At the HSE06 hybrid DFT level, ilmenite NiO$_3$Ti in #148 (geometry optimized with r2SCAN) (remark: on the structure from r²SCAN, of the electrons alone, at long wavelengths) shows an optical index n of 2.27 and an optical anisotropy Δn of 0.154.

According to PBEsol+U, ε-FeSi in P213 (on the r2SCAN+D4 structure) (remark: on the structure from r²SCAN+D4, of the electrons alone, at long wavelengths) has an optical index n of 6.33 and an optical anisotropy Δn of 0.000.

At the RPBE level, chalcopyrite AgGaS2 in I-42d (remark: of the electrons alone, at long wavelengths) shows an optical index n of 2.63 and an optical anisotropy Δn of 0.0374. Measurements on it find a refractive index of 2.4 (chalcopyrite) and a size of the birefringence of 0.053 (single crystal, negative (ne < no)).

At the r2SCAN0 level, kyawthuite (BiO$_4$Sb) in #15 (remark: of the electrons alone, at long wavelengths) shows an optical index n of 2.09 and an optical anisotropy Δn of 0.0961.

According to r2SCAN+rVV10 with independent particles and G0W0's gap, at long wavelengths, paraelectric ISSb in #62 (r2SCAN+rVV10 optimized structure) has an optical index n of 3.02 and an optical anisotropy Δn of 0.601. Measurements on ISSb (phase not stated) find a refractive index of 2.7 (least principal value).

At the RPBE level, scheelite-type NaIO4 in I41/a (remark: of the electrons alone, at long wavelengths) shows an optical index n of 1.66 and an optical anisotropy Δn of 0.0412. Experimentally, it has a refractive index of 1.743 (H0_4, tetragonal, at 589 nm, along c).

At the r2SCAN with independent particles and G0W0's gap, at 589 nm level, GeLi$_2$O$_3$ in #36 (geometry optimized with r2SCAN) shows an optical index n of 1.63 and an optical anisotropy Δn of 0.0257. In the lab, it shows a refractive index of 1.73 (orthorhombic, at 589 nm, single value).

At the r2SCAN with independent particles and G0W0's gap, at 589 nm level, BN in #216 (geometry optimized with r2SCAN) shows an optical index n of 2.01 and an optical anisotropy Δn of 0.000. As measured, BN (F-43m) has a refractive index of 2.117 (cubic (zincblende), at 589 nm, 300 K). As measured, BN (hexagonal layered (hBN), P63/mmc) has a size of the birefringence of 0.9 (single crystal, at 250 nm, optically negative, imaging spectroscopic ellipsometry).

According to DFT-LDA, γ-CuI in #216 (remark: of the electrons alone, at long wavelengths) has an optical index n of 2.61 and an optical anisotropy Δn of 0.000. In experiments on it, the refractive index is 2.345 (marshite, at 589 nm).

At the DFT-LDA level, chalcopyrite GeP$_2$Zn in #122 (remark: of the electrons alone, at long wavelengths) shows an optical index n of 3.51 and an optical anisotropy Δn of 0.0419. When it is measured, the refractive index is 3.1 (chalcopyrite, mid-infrared) and the size of the birefringence is 0.04 (chalcopyrite, approximate).

According to HSE06 hybrid DFT, perovskite F$_3$KMg (remark: of the electrons alone, at long wavelengths) has an optical index n of 1.41 and an optical anisotropy Δn of 0.000. Experimentally, it has a refractive index of 1.404 (at 632.8 nm).

At the HSE06 hybrid DFT level, O$_2$Zr in #137 (geometry optimized with r2SCAN) (remark: on the structure from r²SCAN, of the electrons alone, at long wavelengths) shows an optical index n of 2.18 and an optical anisotropy Δn of 0.110. When O2Zr (phase not stated) is measured, the size of the birefringence is 0.07. When O2Zr (tetragonal, P42/nmc) is measured, the refractive index is 2.05 (film, visible region, approximate).

According to revPBE+D3, Be2(BO3)(OH) in Pbca (remark: of the electrons alone, at long wavelengths) has an optical index n of 1.63 and an optical anisotropy Δn of 0.0859. In experiments on Be2(BO3)(OH) (Pbca), the refractive index is 1.591 (hambergite, at 589 nm, single tabulated index) and the size of the birefringence is 0.072 (hambergite, single crystal, at 589 nm, natural mineral).

According to r2SCAN+U+rVV10 with independent particles and HSE06's gap, at 589 nm, Br$_2$Fe in #164 (geometry from r2SCAN+U with rVV10 dispersion) has an optical index n of 2.10 and an optical anisotropy Δn of 0.115.

According to PBE0, B1 BrRb (remark: of the electrons alone, at long wavelengths) has an optical index n of 1.54 and an optical anisotropy Δn of 0.000. In experiments on BrRb (Fm-3m), the refractive index is 1.5483 (rock-salt, at 656 nm).

According to B3LYP, K$_2$Mo$_3$O$_{10}$ in #15 (remark: of the electrons alone, at long wavelengths) has an optical index n of 1.68 and an optical anisotropy Δn of 0.0782.